Simulation summary

Q: What does r2SCAN give for triclinic cesium rubidium yttrium fluoride (Cs₂RbYF₆) (space group P-1)?
A: The atomic volume is 22 A^3/atom.
Experiment gives Cs2RbYF6 (Fm-3m) a volume of 22.29 Å³/atom (diffraction).

Task: estimate the r2SCAN result for RhSi (space group Pm-3m).
Answer: atomic volume 13 A^3/atom
In the lab, RhSi (P21/c) shows a volume of 13.04 Å³/atom (diffraction).

Task: estimate the r²SCAN+rVV10 result for orthorhombic tin sulfide (SnS) (space group Ama2).
Answer: atomic volume 24 A^3/atom
As measured, SnS (Pnma) has a volume of 24.19 Å³/atom (diffraction).

Task: estimate the r2SCAN result for hexagonal B1 Si3 Ti5 (space group P6₃/mcm).
Answer: atomic volume 14 A^3/atom

Task: estimate the r²SCAN+rVV10 result for tetragonal zirconium chloride (ZrCl₄) (space group I4/mmm).
Answer: atomic volume 26 A^3/atom
Measurements on ZrCl4 (P2/c) find a volume of 27.82 Å³/atom (diffraction).

Q: What does r²SCAN+rVV10 give for monoclinic nickel telluride (NiTe₂) (space group C2/c) (spin polarization neglected)?
A: The atomic volume is 29 A^3/atom.
Measurements on NiTe2 (P-3m1) find a volume of 22.94 Å³/atom (diffraction).

Q: What does PBEsol give for rhombohedral As1 Cu1 F2 Ra2 (space group R3m)?
A: The atomic volume is 23 A^3/atom.

Q: What does HSE06 give for orthorhombic As1 O4 Sb1 (space group Pnma)?
A: The atomic volume is 18 A^3/atom.
As measured, As1 O4 Sb1 (P21/m) has a volume of 14.65 Å³/atom (diffraction).

Q: What does r²SCAN+rVV10 give for rhombohedral Cr₂S₃?
A: The atomic volume is 17 A^3/atom.

Q: What does r²SCAN+rVV10 give for orthorhombic barium tantalum sulfide (BaTa₂S₄) (space group P2₁2₁2₁)?
A: The atomic volume is 22 A^3/atom.

Task: estimate the PBE result for MnFeAs (space group F-43m).
Answer: atomic volume 14 A^3/atom
Experimentally, MnFeAs (P4/nmm) has a volume of 14.00 Å³/atom (diffraction).

Task: estimate the r2SCAN result for tetragonal calcium zinc germanide (Ca₂ZnGe₂) (space group P4/mbm).
Answer: atomic volume 22 A^3/atom

Task: estimate the r2SCAN result for rhombohedral silver protactinium oxide (AgPaO₃) (space group R-3c).
Answer: atomic volume 15 A^3/atom

Task: estimate the r2SCAN result for hexagonal thorium beryllium germanide (Th₂Be₃Ge) (space group P-6m2).
Answer: atomic volume 19 A^3/atom

Task: estimate the r2SCAN result for cubic O3 Rb3 Sb1 (space group P2₁3).
Answer: atomic volume 24 A^3/atom

Task: estimate the r2SCAN result for monoclinic Ba7 C3 F8 N6 (space group C2/m).
Answer: atomic volume 18 A^3/atom

Task: estimate the r2SCAN result for CaMgAs (space group P4/nmm).
Answer: atomic volume 23 A^3/atom

Task: estimate the r²SCAN+rVV10 result for monoclinic Br1 F2 Rb1 Sn1 (space group P2₁/m).
Answer: atomic volume 26 A^3/atom

Task: estimate the PBE result for tetragonal Pt-Cd-In compound PtCdIn (space group P4/nmm).
Answer: atomic volume 23 A^3/atom

Q: What does r2SCAN give for Sr2ScTaO6 (space group P21/c)?
A: The atomic volume is 13 A^3/atom.

Task: estimate the HSE06+D3 result for orthorhombic Br1 Ga2 Sb1 Se1 (space group Cmc2₁).
Answer: atomic volume 28 A^3/atom

Task: estimate the r2SCAN result for tetragonal titanium palladium cadmium hydride (TiPd₃Cd₂H) (space group P4/mmm).
Answer: atomic volume 14 A^3/atom

Q: What does r2SCAN give for rhombohedral Ba1 F6 Si1 (space group R-3m)?
A: The atomic volume is 13 A^3/atom.
Experiment gives it a volume of 13.08 Å³/atom (diffraction).

Task: estimate the r2SCAN result for Rb4HgC16 (space group P-3m1).
Answer: atomic volume 22 A^3/atom